DFT results

We ran vdW-DF3-opt2 on orthorhombic lithium metagermanate (Cmc21, No. 36) (remark: without LO-TO splitting) and found that its highest Γ-point phonon frequency is 782 cm^-1.
We ran r²SCAN on alpha-MnS (Fm-3m) and found that its atomic volume is 17.3 Å^3/atom. As measured, it has a volume of 17.82 Å³/atom (diffraction).